Calculated properties

Crystal & Space group & Functional & Remark & Result & observed \\
\hline
euclase (BeAlSiO$_4$(OH)) & - & HSEsol & - & formation energy from the elements -2.77 eV per atom & formation enthalpy -2533 kJ/mol (euclase, 298 K) \\
hcp gadolinium metal & - & HSE06+D3 & - & average volume per atom 31.8 Å^3/atom & volume 33.05 Å³/atom (106 K, diffraction) \\
rutile MnF2 & P42/mnm & revPBE & of the electrons alone, at long wavelengths & RI 1.65; Δn 0.00624 & refractive index 1.476 (rutile, single crystal), size of the birefringence 0.029 (at 632 nm) \\
monoclinic WAl$_4$ & Cm & revPBE+D3 & - & lattice parameter a 5.192 Å; b 17.507 Å; c lattice constant 5.141 Å; crystallographic angle β 99.66 degrees & - \\